DFT results

| Crystal | Symmetry | System | Method | V/N [A^3/atom] | experimental value |
|---|---|---|---|---|---|
| hcp Y | P6_3/mmc, no. 194 | at a pressure of 6 GPa | PBEsol | 27.7 | Y (P63/mmc) at ambient pressure: volume 33.18 Å³/atom (diffraction) |
| tetragonal magnesium zinc oxide (MgZnO2) | P-4m2, no. 115 | - | rigid-ion Morse (force field) | 11.9 | - |